Simulation summary

At the SevenNet-0 (machine-learned potential) level, hcp ruthenium (P6_3/mmc, No. 194) (ε_[11-20] = -0.75%, uniaxial) shows a volume per atom of 14 Å³/atom. Measurements on unstrained Ru (P63/mmc) find a volume of 13.57 Å³/atom (diffraction).
According to HISS, ordered MnAl0.5In0.5 (P4/mmm, No. 123) (remark: doubtful) has a volume per atom of 19 Å³/atom.
According to rev-vdW-DF2, Sb2TeSe2 (C2/m, No. 12) has a volume per atom of 29 Å³/atom. Measurements on Sb2TeSe2 (R3m) find a volume of 28.79 Å³/atom (diffraction).
At the PBEsol level, CsCl-type ThBi shows a volume per atom of 29 Å³/atom.
At the r²SCAN level, Y4Po3Te (Pm-3m, No. 221) shows a volume per atom of 31 Å³/atom.
According to MACE-MPA-0 (machine-learned potential), IrAlO4 (Cmmm, No. 65) has a volume per atom of 10 Å³/atom.
According to r2SCAN+rVV10, Ce2ZrO6 (P-3m1, No. 164) has a volume per atom of 12 Å³/atom.
According to r²SCAN, ordered V3As0.75P0.25 (Fm-3, No. 202) has a volume per atom of 13 Å³/atom.